With GGA-PBEsol, we obtain for In4As3PS8Se8 (C2) an effective mass of electrons of 0.69 m₀.

Experimentally, undoped Cu2SiS3 (Cc) has a band gap of 2.56 eV (powder). Calculations on chromium replacing copper (site 1 of 2) in monoclinic Cu2SiS3 (Cc) (8.33% Cr doping) with HSE06 yield a theoretical maximum gap around the Fermi energy of 1.563 eV, a theoretical HOMO-LUMO energy gap ΔEHL of 1.563 eV, a net spin magnetic moment per cell of 5 μ_B and a highest spin moment of any atom of 3.976 μ_B.

With GAM, we obtain for V5MnSi2 (P-4m2) a theoretical electronic band gap of 0.00 eV.

With HISS, we obtain for the (10-10) surface plane of EuCdSn (P6_3mc) (16.9 Å slab) (remark: doubtful) a density of states within about 0.2 eV of the Fermi energy of 0.235 states/eV per atom.